Computed values

Compound & Space group & Case & Theory & Remark & Calculated band gap Eg [eV] & expt. \\
\hline
Ta8Ag & I4/mmm, tetragonal & - & PBEsol & - & 0.0 & - \\
Co3NiSi8 & Pm-3m, cubic & - & HISS & - & 0.0 & - \\
Mo2Nb2CN3 & Pmm2, orthorhombic & - & optB88-vdW & - & 0.0 & - \\
Ga6PAs2Sb3 & P3m1, trigonal & at the lattice parameters of In6PAs2Sb3 & HISS+SOC & doubtful: so small a gap may close between the k-points & 0.0 & - \\
CaPtSn & P4/nmm & - & HSE12s & - & 0.0 & - \\
Cd6PbTe7 & R3m, rhombohedral & - & SCAN & - & 1.0 & - \\
NaSrAlH6 & F-43m & +3% shear strain between [001] and [110] & r2SCAN & - & 3.2 & - \\
Zr6CdAg & Pm-3, cubic & - & HSE06 & - & 0.0 & - \\
Ba2BiTaO6 & R-3 & - & HSEsol+SOC & - & 2.9 & Ba2BiTaO6 (R-3): band gap = 3.2 eV (film, 40 nm, optical absorption) \\
iron diboride (FeB2) & Pnma, orthorhombic & pressure: 20 GPa & HSE06 & - & 1.2 & - \\
A15 niobium-germanium & - & uniaxially strained by +3% along [001] & r2SCAN & - & 0.0 & unstrained Nb3Ge (A15, Pm-3n): band gap = 0 eV (a metal, no gap) \\
In2SbAsS6 & Pmn2_1, orthorhombic & - & HSE06 & - & 2.0 & - \\
Ca4Co4BCSi2 & C2/m & - & r2SCAN & - & 0.0 & - \\
gamma-copper(I) iodide & F-43m, cubic & - & QSGW & - & 3.5 & band gap = 2.95 eV (298 K) \\
Rb2ZrCl2I4 & C2/m, monoclinic & - & DD-r2SCANH+SOC & - & 4.0 & - \\
B2NP & P-4m2, tetragonal & pressure: 6 GPa & HSE06 & - & 1.4 & - \\
Li2TaNbO4 & P-6m2, hexagonal & (1,1) superlattice & HSE06 & - & 2.3 & - \\
Ba2SrAl2O6 & C2/m, monoclinic & - & r2SCAN & - & 3.3 & - \\
Zr2MoC & P-6m2, hexagonal & - & BEEF-vdW & - & 0.0 & - \\
Li2YGaTe4 & I-4, tetragonal & - & r2SCAN & - & 1.9 & - \\
ZrRhAu2 & P4/mmm, tetragonal & - & PBEsol+SOC & - & 0.0 & - \\
AgSn2Te3 & Immm, orthorhombic & uniaxially strained by +2% along [010] & AM05 & - & 0.0 & - \\
Ag3SbSe3 & R3c, rhombohedral & at the lattice parameters of Ag3SbS3 & GW (G0W0@r2SCAN) & - & 0.8 & - \\
K2Cu2SeS & C2/m & - & HSE06 & - & 1.5 & - \\
chalcopyrite zinc tin arsenide & I-42d, tetragonal & -1% (001) biaxial strain & PBEsol+D3 & - & 0.0 & unstrained ZnSnAs2 (chalcopyrite, I-42d): band gap = 0.73 eV (at Γ) \\
MoNi3 & Pmmn, orthorhombic & - & PBEsol+DMFT & - & 0.0 & - \\
Cs2Sn2Cl5I & Amm2, orthorhombic & -2% (001) biaxial strain & PBEsol & - & 0.7 & - \\
Ni2As & P4/nmm, tetragonal & - & HSE06 & - & 0.0 & - \\
Cd6ZnS7 & R3m, rhombohedral & - & B3LYP+SOC & - & 2.4 & - \\
TaNb3Mo3Pt & Pmmm, orthorhombic & - & r2SCAN+D3(BJ)-ATM & - & 0.0 & - \\
orthorhombic lanthanum lutetium oxide & - & uniaxially strained by -1% along [100] & PBEsol & - & 4.1 & LaLuO3 (Pnma): optical gap = 5.6 eV (at an unstated temperature, on a single crystal) \\
AlBN2 & Cm, monoclinic & +0.75% (001) biaxial strain & HSE06 & - & 4.2 & - \\